Computed values

formula	space group	system	method	remark	result	expt.
Mo1 S4 Ta1	P-6m2, No. 187	-3.6% equibiaxial strain in (0001)	PBE	-	density of states within about 0.2 eV of the Fermi level 0.387 states/eV per atom	-
TaWC2	P4/mmm	-0.75% biaxial strain in the (001) plane	PBEsol	-	density of states within about 0.2 eV of the Fermi level 0.389 states/eV per atom; mean Fermi velocity 8.452 10⁵ m/s; mean in-plane stress, positive in tension -7.461 GPa	-
Ga2 Ge1 Te4	R-3m, No. 166	uniaxial strain ∥ [0001]: +3%, transverse dimensions constant	r2SCAN+rVV10	-	density of states within about 0.2 eV of the Fermi level 0.330 states/eV per atom	-
Al1 Co1	P-6m2, No. 187	-	PBEsol	-	density of states within about 0.2 eV of the Fermi level 0.663 states/eV per atom; mean Fermi velocity 4.413 10⁵ m/s; spin polarisation near the Fermi level -8.57 %; largest spin moment on one atom 0.582 μB	-
β-LiPb	Pm-3m, No. 221	-	PBE	-	density of states within about 0.2 eV of the Fermi level 0.342 states/eV per atom; mean Fermi velocity 14.00 10⁵ m/s	-
Cr3Si-type Nb3Pt	-	-1% equibiaxial strain in (001)	PBEsol	-	density of states within about 0.2 eV of the Fermi level 1.190 states/eV per atom; energy relative to the unstrained cell 5.116 meV/atom; mean in-plane stress, positive in tension -4.874 GPa	-
Ti2CSn MAX phase	P6_3/mmc, No. 194	strained +4.5% in shear between [0001] and [1-100]	PBE	-	density of states within about 0.2 eV of the Fermi level 0.481 states/eV per atom; energy relative to the unstrained cell 8.844 meV/atom; shear stress 4.165 GPa	-
Al2 Rh1	P4/mmm, No. 123	constrained to the Al2Cu lattice	PBE	-	density of states within about 0.2 eV of the Fermi level 0.437 states/eV per atom; mean Fermi velocity 7.094 10⁵ m/s	-
Ge2 In1 Sb1 Te5	P3m1, No. 156	-	LDA	-	density of states within about 0.2 eV of the Fermi level 0.337 states/eV per atom	-
Au2 Pt1	I4/mmm, No. 139	-	LDA	-	density of states within about 0.2 eV of the Fermi level 0.460 states/eV per atom; mean Fermi velocity 7.550 10⁵ m/s	-
CoNiSi2	P21	+1% uniaxial strain along [001]	PBE	-	density of states within about 0.2 eV of the Fermi level 0.416 states/eV per atom; energy relative to the unstrained cell 0.632 meV/atom; uniaxial stress, positive in tension 1.941 GPa	-
hexagonal Ni2In	-	under 1.5 GPa pressure	PBEsol	doubtful: the average over energy may be far from the value at the Fermi level itself, and can even change the other way	density of states within about 0.2 eV of the Fermi level 0.674 states/eV per atom	-
Ti6BSn2	P-62m	-	WC	-	density of states within about 0.2 eV of the Fermi level 0.670 states/eV per atom	-
Na2BaNBr	P4/mmm	+2% biaxial strain in the (110) plane	PBEsol	-	density of states within about 0.2 eV of the Fermi level 0.314 states/eV per atom; energy relative to the unstrained cell 3.975 meV/atom; mean in-plane stress, positive in tension 1.286 GPa	-
S1 Te5 Zr3	P3m1, No. 156	-3% equibiaxial strain in (0001)	optB86b-vdW	-	density of states within about 0.2 eV of the Fermi level 0.379 states/eV per atom	-
La1 Lu1 O6 Ti2	I-42m, No. 121	-	r2SCAN	-	density of states within about 0.2 eV of the Fermi level 0.583 states/eV per atom	-
γ′-NbCo3	-	(001) biaxial strain, ε_∥ = -3%, ε_⊥ = 0	SCAN	-	density of states within about 0.2 eV of the Fermi level 0.663 states/eV per atom; mean Fermi velocity 3.224 10⁵ m/s	-
Nb1 S5 Ta1	Amm2, No. 38	under 1.5 GPa pressure	r2SCAN	-	density of states within about 0.2 eV of the Fermi level 0.524 states/eV per atom	-
Hf1 Se2 Te2 Zr1	P-3m1, No. 164	(0001) biaxial strain, ε_∥ = +3%, ε_⊥ = 0	rev-vdW-DF2	-	density of states within about 0.2 eV of the Fermi level 0.258 states/eV per atom; energy relative to the unstrained cell 15.99 meV/atom; mean in-plane stress, positive in tension 2.819 GPa	-
HfNiSi2	P4/mmm	-	revPBE	-	density of states within about 0.2 eV of the Fermi level 0.476 states/eV per atom; mean Fermi velocity 4.991 10⁵ m/s	-
Ac1 H2	Fm-3m, No. 225	uniaxial strain ∥ [111]: -1.5%	r2SCAN	-	density of states within about 0.2 eV of the Fermi level 0.287 states/eV per atom; mean Fermi velocity 5.984 10⁵ m/s; energy relative to the unstrained cell 1.404 meV/atom; uniaxial stress, positive in tension -1.732 GPa	-
Ag3 Au2 In1 Sn2	Pm, No. 6	-	r2SCAN	-	density of states within about 0.2 eV of the Fermi level 0.316 states/eV per atom	-
PtTe2	P-3m1	-	optB88-vdW	-	density of states within about 0.2 eV of the Fermi level 0.438 states/eV per atom	-
F1 Ti1	F-43m, No. 216	under 10 GPa pressure	LDA	-	density of states within about 0.2 eV of the Fermi level 1.354 states/eV per atom; mean Fermi velocity 2.267 10⁵ m/s; enthalpy relative to the P42/mmc structure 300.2 meV/atom	-
Au1 Co1 Mn2	P4/mmm, No. 123	strained +5.4% in shear between [110] and [001]	PBE	not the ground state	density of states within about 0.2 eV of the Fermi level 0.489 states/eV per atom; mean Fermi velocity 4.766 10⁵ m/s; spin polarisation near the Fermi level -18.75 %; largest spin moment on one atom 3.501 μB	-
Mn2AlB2 MAB phase	Cmmm	-	PBE	-	density of states within about 0.2 eV of the Fermi level 0.501 states/eV per atom; spin polarisation near the Fermi level 31.46 %; largest spin moment on one atom 0.392 μB	ordered moment 0.71 μB (for Mn, at 1.6 K, by neutron diffraction)
In1 Os1 Ta1 Zn1	P4mm, No. 99	under 8 GPa pressure	PBE	-	density of states within about 0.2 eV of the Fermi level 0.638 states/eV per atom; mean Fermi velocity 4.403 10⁵ m/s	-
TiW	Cmmm	+3% biaxial strain in the (010) plane, other dimensions held	r2SCAN	-	density of states within about 0.2 eV of the Fermi level 1.415 states/eV per atom; mean Fermi velocity 3.877 10⁵ m/s; energy relative to the unstrained cell 37.86 meV/atom; mean in-plane stress, positive in tension 11.75 GPa	-
Cd1 Zr1	P4/nmm, No. 129	-	WC	-	density of states within about 0.2 eV of the Fermi level 0.729 states/eV per atom; mean Fermi velocity 4.020 10⁵ m/s	-
CaTa2Pb2	P4/nmm	-	PBE	-	density of states within about 0.2 eV of the Fermi level 1.387 states/eV per atom	-
rhombohedral Sb	-	uniaxial strain ∥ [11-20]: -0.5%	PBEsol+SOC	doubtful	density of states within about 0.2 eV of the Fermi level 0.086 states/eV per atom	-
Hf2 Si1	I4/mcm, No. 140	-	revPBE	-	density of states within about 0.2 eV of the Fermi level 0.390 states/eV per atom	-